Calculated properties

PBE0@PBE predicts that Al4Te2SeS (P3m1) ((0001) plane strained biaxially by +0.8%) has a calculated E_g of 2.15 eV.

PBEsol gives TaVMoSi6 (P2) (ε_biax = +2.4% in the (001) plane, all other strains zero) a calculated E_g of 0.00 eV.

PBE0@PBE predicts that α-LiGaO2 (R-3m) (-1.5% uniaxial strain along [0001]) has a calculated E_g of 6.47 eV. Experiment gives unstrained LiGaO2 (Pna21) a band gap of 5.6 eV (powder, optical band gap).

r2SCAN predicts that delta′-NbN (P63/mmc) has a calculated E_g of 0.00 eV. In experiments on NbN (phase not stated), the band gap is 0 eV (a metal, no gap).

SCAN gives RbCuTiN2 (P-4m2) a calculated E_g of 0.92 eV.

vdW-DF2 gives KVS2 (R3m) a calculated E_g of 0.00 eV.

PBE gives YScAlN3 (Cm) a calculated E_g of 0.48 eV.

HSE06@PBE gives HfSi3O8 (C2/m) (+0.75% shear deformation between [010] and [100]) a calculated E_g of 5.51 eV.

PW91 gives moissanite-6H (SiC) ((0001) plane strained biaxially by +1.5%) a calculated E_g of 1.99 eV. Experimentally, unstrained SiC (6H, P63mc) has a band gap of 3.0 eV (indirect).

revTPSS gives PdAu3Sn (P3m1) ((0001) plane strained biaxially by -1.5%) a calculated E_g of 0.00 eV.

GW (G0W0 from LDA) predicts that B1 LiCl (uniaxially strained by -1% along [111]) has a calculated E_g of 8.95 eV. When unstrained LiCl (Fm-3m) is measured, the band gap is 9.5 eV (approximate, exciton absorption not clearly separated, optical absorption).

r²SCAN+rVV10 predicts that TaWMo2Se8 (Cm) (+0.75% uniaxial strain along [001]) has a calculated E_g of 0.00 eV.

LDA gives ZnTe (P6422) a calculated E_g of 0.53 eV. As measured, ZnTe (sphalerite, F-43m) has a band gap of 2.25 eV (at Γ).

PBEsol gives Si3GeO8 (Cmmm) a calculated E_g of 3.87 eV.

GW (G0W0 from PBE) predicts that orthorhombic GeSe has a calculated E_g of 1.17 eV. Measurements on it find a band gap of 1.0 eV (single crystal, optical absorption).

PBE+D2 gives Al2BN3 (P63mc) a calculated E_g of 4.42 eV.